Calculated properties

Formula	Space group	Case	Theory	Remark	Volume per atom [Å^3/atom]	measured
hexagonal ZrAlGe	P6̄2m, no. 189	-	r²SCAN	-	18	-
HfTiSi	P-62m	-	r²SCAN	-	17	-
delafossite CuGaO2	R-3m	-	BEEF-vdW	-	12	volume 11.32 Å³/atom (diffraction)
tetragonal gallium monophosphide	P4₂/mnm, no. 136	-	GFN1-xTB (tight binding)	-	24	GaP (F-43m): volume 20.24 Å³/atom (diffraction)
triclinic ordered Si₀.₂₅Ge₀.₇₅S₁.₅Se₀.₅	P1, no. 1	-	rVV10	doubtful: it relaxed to a cell whose proportions differ from the given one's by over 8%	27	-
tetragonal Hf₂ZrGeO₈	I4̄, no. 82	-	r²SCAN	-	11	-
orthorhombic Mn₃FeRu₂Ni₃Ga₃	Imm2, no. 44	-	GGA-PBEsol	-	12	-
Au2Ag8InSb	C2/m	at 10 GPa	TM	-	17	-
orthorhombic Sc₂AlN₃	Immm, no. 71	+3.6% uniaxial strain along [010]	GGA-PBEsol	-	10	-
rhombohedral VPbO₂	R3̄m, no. 166	-1% uniaxial strain along [11-20]	SevenNet-l3i5 (machine-learned potential)	-	16	-
monoclinic ordered Sn₂.₅Si₀.₅N₄	Pm, no. 6	-	GGA-PBEsol	-	15	-
LaZnGa2	P4/mmm	-	mBEEF	-	22	-
orthorhombic ordered Ga₀.₂₅In₀.₇₅P₀.₂₅As₀.₇₅	Pmm2, no. 25	-	LDA	-	26	-
wurtzite zinc monosulfide	P6₃mc, no. 186	-	GGA-PBEsol	-	19	volume 19.81 Å³/atom (diffraction)
tetragonal ordered HgSi₀.₅Ge₀.₅P₂	I4̄, no. 82	-	r²SCAN	-	22	-
TaV2Pd2	Fmmm	-	GGA-PBEsol	doubtful: it relaxed to a cell whose proportions differ from the given one's by over 8%	15	-